Computed values

HfZrGe$_{2}$O$_{8}$ (space group I-4), -4.5% [001] uniaxial strain
functional: DFT-r2SCAN
calculated band-gap energy: 4.5 eV

Si$_{3}$Ge$_{2}$Sn (space group Imm2), biaxial ε$_{∥}$ = -0.5%, (001) plane
functional: HSE06@PBE
calculated band-gap energy: 0.8 eV

SbInSe2Te, sheet
functional: DFT-HSE06
calculated band-gap energy: 0.0 eV

ilmenite CdSnO$_{3}$
functional: HSE06@PBE
calculated band-gap energy: 2.7 eV
observed: band gap = 3.07 eV (ilmenite)

Mg$_{5}$ZnSe$_{6}$ (space group P4/mmm)
functional: HSEsol
calculated band-gap energy: 1.4 eV

2H-GaAs, keeping the AlAs lattice
functional: DFT-PBEsol
calculated band-gap energy: 0.4 eV
observed: GaAs (phase not stated): band gap = 1.43 eV (low-temperature grown)

CuNi$_{3}$In$_{2}$ (space group P-6m2)
functional: DFT-PBE
calculated band-gap energy: 0.0 eV

Sr$_{2}$ZrTiO$_{6}$ (space group Fm-3m)
functional: HSE03
calculated band-gap energy: 3.7 eV

MgZn5O6 (space group P3m1), +2% uniaxial strain along [1-100]
functional: HSE06@PBE
calculated band-gap energy: 2.8 eV

CrCl3, sheet
functional: SCAN
calculated band-gap energy: 3.1 eV

Hg$_{4}$MgSeTe$_{4}$ (space group I-4), +1.5% uniaxial deformation along [110], cell otherwise fixed
functional: DFT-PBE
calculated band-gap energy: 0.0 eV

SrBeS$_{4}$ (space group P2$_{1}$/c)
functional: HSE06@PBE
calculated band-gap energy: 2.1 eV

cubic ScF$_{3}$
functional: GW (G0W0 from PBE)
calculated band-gap energy: 10.8 eV

InS (space group P6$_{3}$/mmc)
functional: DFT (LDA)
calculated band-gap energy: 0.5 eV
observed: InS (Pnnm): band gap = 1.9 eV (single crystal, 300 K, optical measurements)

InGe$_{2}$TaO$_{6}$ (space group Fm-3m)
functional: DFT-PBE
calculated band-gap energy: 1.6 eV

ordered Hf$_{0.5}$Ti$_{0.5}$Ge (space group Pmma)
functional: DFT-PBE
calculated band-gap energy: 0.0 eV

Mg$_{2}$CdHg$_{3}$O$_{6}$ (space group R3), biaxial ε$_{∥}$ = +1%, (0001) plane
functional: r²SCAN+rVV10
calculated band-gap energy: 0.0 eV

SnSi3Ge4 (space group Amm2), +2.4% biaxial strain in the (001) plane, other dimensions held
functional: DFT-PBEsol
calculated band-gap energy: 0.0 eV

Mg$_{2}$PCl (space group R3m)
functional: PBE+D3(BJ)
calculated band-gap energy: 0.3 eV

ordered Ta$_{0.75}$Nb$_{0.25}$N (space group C2), shear strain of +3.38% between the [010] and [100] directions
functional: GW (G0W0 from PBE)
calculated band-gap energy: 0.7 eV

Pb$_{3}$Zr$_{2}$Se$_{7}$ (space group I4/mmm), keeping the Pb$_{3}$Zr$_{2}$Te$_{7}$ lattice
functional: DFT-PBEsol
calculated band-gap energy: 0.1 eV

Hf5NbC6 (space group C2/m), -2% biaxial strain in the (001) plane
functional: DFT-PBE
calculated band-gap energy: 0.0 eV

Nb$_{2}$AlC MAX phase
functional: DFT (LDA)
calculated band-gap energy: 0.0 eV
observed: band gap = 0 eV (a metal, no gap)

AuCu$_{2}$Br$_{3}$ (space group P3m1), keeping the AuCu$_{2}$Cl$_{3}$ lattice
functional: DFT-PBE
calculated band-gap energy: 0.2 eV